{"formula": "rhombohedral ZnNi3O4", "sg": "R-3m, rhombohedral", "case": "+2% biaxial strain in the (0001) plane", "xc": "vdW-DF", "largest spin moment on one atom [μB]": 1.343}
{"formula": "tetragonal MgTa2O6", "sg": "P42/mnm, tetragonal", "case": "-0.8% uniaxial strain along [001]", "xc": "PBEsol", "energy relative to the unstrained cell [meV/atom]": 0.805, "uniaxial stress, positive in tension [GPa]": -2.666}
{"formula": "tetragonal ZrTi4N5", "sg": "I4/m, tetragonal", "case": "-2.4% uniaxial strain along [100]", "xc": "PBE", "calculated band gap [eV]": 0.0}
{"formula": "trigonal Ga3NP2", "sg": "P3m1, trigonal", "xc": "HSE06", "calculated band gap [eV]": 0.0}
{"formula": "tetragonal CdZnTe2", "sg": "P-4m2, tetragonal", "xc": "PET-MAD-S 1.6 (machine-learned potential)", "elastic constant C44 [GPa]": 24.95, "Poisson's ratio (Hill average)": 0.308, "longitudinal speed of sound in a polycrystal [km/s]": 3.445, "transverse speed of sound in a polycrystal [km/s]": 1.816, "elastic Debye temperature [K]": 191.0}
{"formula": "tetragonal WO3", "sg": "P4/nmm, tetragonal", "case": "+1.6% biaxial strain in the (001) plane", "xc": "PET-MAD-S 1.6 (machine-learned potential)", "volume [Å³/atom]": 14, "experiment": "unstrained WO3 (P4/nmm): volume 13.83 Å³/atom (diffraction)"}
{"formula": "monoclinic Ga2Al2As3Bi", "sg": "Pm, monoclinic", "case": "-1% uniaxial strain along [100]", "xc": "PBE", "longest distance from Al to its first shell of neighbours [Å]": 2.690}
{"formula": "orthorhombic MgSiAs2O8", "sg": "Amm2, orthorhombic", "case": "-2% uniaxial strain along [010]", "xc": "PBEsol", "energy relative to the unstrained cell [meV/atom]": 4.194, "uniaxial stress, positive in tension [GPa]": -5.747}